Q: What does hybrid DFT (HSE06) give for SrLaAgS3 [Pnma]?
A: The theoretical bandgap energy is 2.55 eV.

Task: estimate the DFT (r2SCAN) result for HfCu4ZnAl2 [R-3m, rhombohedral].
Answer: theoretical bandgap energy 0.00 eV

Task: estimate the hybrid DFT (HSE06) result for rubidium hexaiodotellurate (Rb2TeI6) [Fm-3m, cubic].
Answer: theoretical bandgap energy 1.71 eV
Experimentally, Rb2TeI6 (P4/mnc) has an optical gap of 1.43 eV (optical).

Task: estimate the hybrid DFT (HSE06) result for Na2Fe3Cl8 [R-3].
Answer: theoretical bandgap energy 3.87 eV

Task: estimate the r2SCAN+rVV10 result for C14H8O2 [P21/c, monoclinic].
Answer: theoretical bandgap energy 2.08 eV

Task: estimate the hybrid DFT (HSE06) result for ordered Ga0.5Al0.5N [P3m1, trigonal].
Answer: theoretical bandgap energy 4.21 eV

Q: What does DFT (r2SCAN) give for KSrRhO3 [C2/m]?
A: The theoretical bandgap energy is 0.00 eV.

Q: What does hybrid DFT (HSE06) give for LaAgOSe [P4/nmm, tetragonal]?
A: The theoretical bandgap energy is 2.17 eV.

Task: estimate the hybrid DFT (HSE06) result for K3PdIn3O8 [R-3m, rhombohedral].
Answer: theoretical bandgap energy 3.10 eV

Q: What does hybrid DFT (HSE06) give for RbHgF5 [C2/m, monoclinic]?
A: The theoretical bandgap energy is 1.28 eV.

Task: estimate the DFT (r2SCAN) result for CuScSe2 [C2/m].
Answer: theoretical bandgap energy 0.77 eV

Q: What does r2SCAN+rVV10 give for Rb2Ag2PdCl6 [C2/m, monoclinic]?
A: The theoretical bandgap energy is 1.65 eV.

Q: What does hybrid DFT (HSE06) give for Sc(NH3)2Br3 [P-1, triclinic]?
A: The theoretical bandgap energy is 4.58 eV.

Task: estimate the DFT (r2SCAN) result for CaCe2RhPt2Pb3 [Amm2].
Answer: theoretical bandgap energy 0.00 eV

Task: estimate the hybrid DFT (HSE06) result for protactinium tetrafluoride (PaF4) [P-421c, tetragonal].
Answer: theoretical bandgap energy 2.89 eV

Q: What does hybrid DFT (HSE06) give for ordered In0.75Ga1.25O3 [Ia-3d, cubic]?
A: The theoretical bandgap energy is 3.39 eV.

Q: What does hybrid DFT (HSE06) give for LaMnOTe2 [C2/m, monoclinic]?
A: The theoretical bandgap energy is 0.00 eV.

Q: What does hybrid DFT (HSE06) give for Ba4TiP4 [P-43n, cubic]?
A: The theoretical bandgap energy is 1.68 eV.

Q: What does hybrid DFT (HSE06) give for YFe(AsO4)2 [I-4m2]?
A: The theoretical bandgap energy is 3.52 eV.

Task: estimate the hybrid DFT (HSE06) result for NaSrHfSbO6 [F-43m].
Answer: theoretical bandgap energy 5.46 eV

Task: estimate the hybrid DFT (HSE06) result for Rb6(PF6)F6 [R-3].
Answer: theoretical bandgap energy 0.12 eV

Q: What does hybrid DFT (HSE06) give for NaZnScCl6 [P-31c, trigonal]?
A: The theoretical bandgap energy is 5.33 eV.

Task: estimate the DFT (r2SCAN) result for SrAu4Sn6 [I-42m, tetragonal].
Answer: theoretical bandgap energy 0.00 eV

Task: estimate the hybrid DFT (HSE06) result for CaMnFeP2 [I-4m2, tetragonal].
Answer: theoretical bandgap energy 0.00 eV

Task: estimate the hybrid DFT (HSE06) result for AgTcH2Cl8 [P-1].
Answer: theoretical bandgap energy 1.03 eV

Q: What does hybrid DFT (HSE06) give for K2ThGe2O6 [C2/m, monoclinic]?
A: The theoretical bandgap energy is 5.30 eV.

Q: What does hybrid DFT (HSE06) give for quadruple perovskite PrCu3Mn4O12 [Im-3, cubic] (remark: 4f levels left out)?
A: The theoretical bandgap energy is 0.00 eV.

Task: estimate the r2SCAN+rVV10 result for CsPd2Bi [Pmmn, orthorhombic].
Answer: theoretical bandgap energy 0.00 eV

Q: What does DFT (r2SCAN) give for Ba2CuAu6Ga [R-3m]?
A: The theoretical bandgap energy is 0.00 eV.

Q: What does hybrid DFT (HSE06) give for (CH3NH3)2KRuBr6 [P-3m1, trigonal]?
A: The theoretical bandgap energy is 1.96 eV.

Task: estimate the DFT (r2SCAN) result for SrMgCu [Immm, orthorhombic].
Answer: theoretical bandgap energy 0.00 eV

Q: What does hybrid DFT (HSE06) give for BaZnP14 [Pnma, orthorhombic]?
A: The theoretical bandgap energy is 1.80 eV.